DFT results

HfAu2Zn (Fm-3m) was studied in LDA, where its volume equals 16.5 Å³/atom.
antifluorite dicalcium silicide was studied in PET-OMAD-S (machine-learned potential), where its volume equals 29.6 Å³/atom.
Within PET-OMAD-S (machine-learned potential), cubic Sr1 Tl1 (Pm-3m) is found to have a volume of 32.7 Å³/atom. In the lab, it shows a volume of 32.92 Å³/atom (diffraction).
zinc-blende beryllium selenide (F-43m) (-2.25% (001) biaxial strain) was studied in rSCAN, where its volume equals 16.7 Å³/atom.